Simulation summary

| crystal | symmetry | theory | B0 [GPa] | experiment |
|---|---|---|---|---|
| NiO₆Pt₂Zn | Cmmm | r2SCAN+U | 228 | - |
| Li2ScAg11B4 | P-3m1 | GGA-PBEsol | 96 | - |
| Si₈Th₃Y | P4̄m2 | GGA-PBEsol | 111 | - |
| AlI₂InTe₂ | Pc | r2SCAN+rVV10 | 20 | - |
| Er7In9O24 | R-3 | r²SCAN | 164 | - |
| ZrPtGe | P63mc | r²SCAN | 152 | - |
| Ga4Hf4N4S3 | P-3m1 | r2SCAN+rVV10 | 120 | - |
| FeSb2 | Pnnm | r²SCAN | 80 | bulk modulus 84 GPa (orthorhombic marcasite-type, high-pressure compression experiment) |
| alpha-manganese telluride | - | r2SCAN+U | 54 | bulk modulus 54 GPa |
| Nb₆SbSi | Pm3̄ | r²SCAN | 184 | - |
| La₂LiMg₃ | R3̄m | r²SCAN | 33 | - |
| Ba₂F₆Zn | I4/mmm | r²SCAN | 67 | - |